Calculated properties

compound	space group	system	functional	remark	highest optical phonon frequency at Γ [1/cm]	experiment
CuAu-ordered Ga0.5Al0.5N	-	-	PET-OMat-S (machine-learned potential)	without LO-TO splitting	672	-
AuCoIn	P63/mmc	-	SevenNet-l3i5 (machine-learned potential)	without LO-TO splitting	192	-
hcp lithium	P63/mmc, hexagonal	+2% uniaxial strain along [11-20], other dimensions held	DFT-PBE	without LO-TO splitting	296	-
GeCSi10	Cm, monoclinic	+3.38% shear strain between [010] and [001]	DFT-PBE	without LO-TO splitting	664	-
Hf2Cd	I4/mmm, tetragonal	-	SevenNet-l3i5 (machine-learned potential)	without LO-TO splitting	135	-
NbMoSSe3	P3m1, trigonal	-	GFN1-xTB (tight binding)	without LO-TO splitting	350	-
PbSnTe2	R-3m	-	PET-OMat-S (machine-learned potential)	without LO-TO splitting	104	Pb0.5Sn0.5Te (alloy, cubic rocksalt, Fm-3m): highest zone-centre phonon = 41.13 cm⁻¹ (300 K, inelastic neutron scattering)
ZrTe2	-	sheet, +3% biaxial strain in its plane	DFT (LDA)	without LO-TO splitting	209	-
w-boron nitride	-	-2% biaxial strain in the (10-10) plane	DFT-PBE	without LO-TO splitting	1138	unstrained BN (hexagonal layered (h-BN), P63/mmc): highest zone-centre phonon = 1365 cm⁻¹ (powder, Raman spectroscopy)
zinc-blende SiGe	F-43m	-	DFT-PBEsol	without LO-TO splitting	410	Si0.5Ge0.5 (diamond-type random alloy, Fd-3m): highest zone-centre phonon = 490 cm⁻¹ (film, 300 K, Raman scattering)
YAlIn2N4	Pmm2, orthorhombic	-	MACE-MPA-0 (machine-learned potential)	without LO-TO splitting	574	-
LaAu3InAl	P2/m	-	PET-OMat-S (machine-learned potential)	without LO-TO splitting	294	-
Sr2ZrSnO6	I4/m, tetragonal	-	MACE-MPA-0 (machine-learned potential)	without LO-TO splitting	728	-
ordered Mg0.5Zn0.5O	I41/amd, tetragonal	+1% uniaxial strain along [100], other dimensions held	DFT-PBEsol	without LO-TO splitting	490	-
SnO2 (tin dioxide)	P3221, trigonal	-	PET-OMAD-S+D3(BJ) (machine-learned potential)	without LO-TO splitting	738	SnO2 (P42/mnm): highest zone-centre phonon = 781 cm⁻¹ (Raman)
Sr2ScNbO6	P4/mmm	-	MACE-MPA-0 (machine-learned potential)	without LO-TO splitting	759	-
rock-salt TaC	Fm-3m	-	DFT-PBEsol	without LO-TO splitting	566	-
Ba2ZrSi2O8	P4bm, tetragonal	-	MACE-MPA-0 (machine-learned potential)	without LO-TO splitting	1016	-
B2 PdAl	Pm-3m, cubic	at 10 GPa	MEAM (force field)	without LO-TO splitting	286	-
WS2 (tungsten disulfide)	-	2D slab, +3% biaxial strain in its plane	DFT-PBEsol	without LO-TO splitting	423	-
ordered Ge0.875Si0.125	P3m1, trigonal	-	DFT (LDA)	without LO-TO splitting	395	-
B2NP	Cmm2	at 4.5 GPa	GFN1-xTB (tight binding)	without LO-TO splitting	1211	-
NaMoSO	R3m, rhombohedral	-	DFT-PBEsol	without LO-TO splitting	510	-
ZrPtSi	Pnma	-3% biaxial strain in the (001) plane	MACE-MPA-0 (machine-learned potential)	without LO-TO splitting	363	-
MoRu2IrO8	Pmmm, orthorhombic	-	SevenNet-0 (machine-learned potential)	without LO-TO splitting	648	-
pyrite-type ruthenium disulfide	-	-	rev-vdW-DF2	without LO-TO splitting	424	-
Ge5Si7	Cm, monoclinic	-	GFN1-xTB (tight binding)	without LO-TO splitting	431	-
ordered Ge0.1Si0.9	Cm, monoclinic	-	Tersoff (force field)	without LO-TO splitting	532	-
Ru4N	Pm-3m, cubic	-	PET-OMat-S (machine-learned potential)	without LO-TO splitting	358	-
Al2CoCu	P4/mmm, tetragonal	+0.8% uniaxial strain along [110]	DFT-PBEsol	without LO-TO splitting	366	-
Y2SSe2	P-6m2	-	DFT-PBEsol	without LO-TO splitting	379	-
rock-salt CsCl	Fm-3m	-	DFT (LDA)	without LO-TO splitting	114	CsCl (Pm-3m): highest zone-centre phonon = 101 cm⁻¹ (film, far-infrared transmission)